DFT results

When Zn₃WN₄ (I-42m, #121) is calculated with LDA, the calculated E_gap is 2.15 eV. Experimentally, Zn3WN4 (Pmn21) has a band gap of 4.0 eV (powder, diffuse reflectance). When In₂Al₄P₃As₃ (P3m1, #156) is calculated with HSE06, the calculated E_gap is 1.38 eV. We ran HSE06 on BeZnSnSiAs₄ (I-4, #82) and found that its calculated E_gap is 1.31 eV. When BaO (P4₂/mnm, #136) is calculated with PBEsol0, the calculated E_gap is 3.53 eV. Experiment gives BaO (cubic, Fm-3m) a band gap of 3.8 eV (300 K). When In₂AlAs₃ (Cm, #8) is calculated with LDA, the calculated E_gap is 0.00 eV. When SrZn3 (R-3m) is calculated with r2SCAN+D4, the calculated E_gap is 0.00 eV. When Pd₂Cu (P6₃/mmc, #194) is calculated with r2SCAN, the calculated E_gap is 0.00 eV. We ran r2SCAN on LuRhF₆ (R-3, #148) and found that its calculated E_gap is 2.57 eV. When Cd₅S₄Se (Cm, #8) is calculated with HSE06, the calculated E_gap is 1.88 eV. We ran HSE06 on HfGe₂ (Cmcm, #63) (+0.75% isotropic strain within the (001) plane) and found that its calculated E_gap is 0.00 eV. Experiment gives unstrained HfGe2 (Cmcm) a band gap of 0 eV (a metal, no gap). When chalcopyrite CuGaTe2 (I-42d) is calculated with HSE12, the calculated E_gap is 1.62 eV. When it is measured, the band gap is 1.2 eV. We ran HSE06 on CaMgTl₂ (Fm-3m, #225) and found that its calculated E_gap is 0.00 eV. When BAlAs2 (Pmm2) (+3% biaxial strain in the (001) plane) is calculated with PBEsol, the calculated E_gap is 0.00 eV. We ran HSE06 on Mn3V2O8 (P-1) and found that its calculated E_gap is 2.55 eV. When Zr₅Ru (Cmmm, #65) is calculated with PBEsol, the calculated E_gap is 0.00 eV. When L12 NiPt₃ is calculated with LDA, the calculated E_gap is 0.00 eV. We ran HSE06 on SrInSnH (P3m1, #156) and found that its calculated E_gap is 0.79 eV. When GeO₂ (C2/c, #15) is calculated with HSE06, the calculated E_gap is 5.19 eV. In experiments on GeO2 (rutile, P42/mnm), the band gap is 4.68 eV (10 K, optical absorption). When RaS (P63/mmc) is calculated with HSE06, the calculated E_gap is 3.03 eV. We ran HSE06 on Cu₃PtGa₄ (P4/mmm, #123) and found that its calculated E_gap is 0.00 eV. We ran PBEsol+DMFT on L10 IrMn (+2.25% [001] uniaxial strain) and found that its calculated E_gap is 0.00 eV. When Sc4GaN5 (Immm) is calculated with HSE06, the calculated E_gap is 1.46 eV. When MgCrF6 (R-3) is calculated with HSE06, the calculated E_gap is 3.10 eV. When Mg2Cd2TeS3 (Pm) is calculated with PBEsol (remark: doubtful: it relaxed to a cell whose proportions differ from the given one's by over 8%), the calculated E_gap is 1.12 eV. When Hf₁₀PbSi (C2/m, #12) (cell parameters taken from Ti₁₀PbSi) is calculated with PBEsol (remark: doubtful: it relaxed to a cell whose proportions differ from the given one's by over 8%), the calculated E_gap is 0.00 eV. When Ca₂AuSb (Fm-3m, #225) (cell parameters taken from Sr₂AuSb) is calculated with PBEsol (remark: doubtful: the gap is so narrow that the bands may be crossed or inverted), the calculated E_gap is 0.12 eV. When Sc₃AlN₄ (Pm-3m, #221) (at p = 10 GPa) is calculated with PBE0, the calculated E_gap is 2.04 eV. We ran HSE06 on V2H (I41/amd) and found that its calculated E_gap is 0.00 eV. When VH0.5 (alloy) is measured, the band gap is 0 eV (a metal, no gap). We ran GW (G0W0@r2SCAN) on Cd₄Hg₂S₃TeSe₂ (Cm, #8) and found that its calculated E_gap is 0.71 eV. When CaHfNi2 (P4/mmm) is calculated with r2SCAN+rVV10, the calculated E_gap is 0.00 eV. We ran HSE06 on L12 CrNi₃ (Pm-3m, #221) (+2% strain along [001], no Poisson relaxation) and found that its calculated E_gap is 0.00 eV. When InGa₂B₂P₅ (R3m, #160) (at p = 1.5 GPa) is calculated with HSE06, the calculated E_gap is 0.86 eV.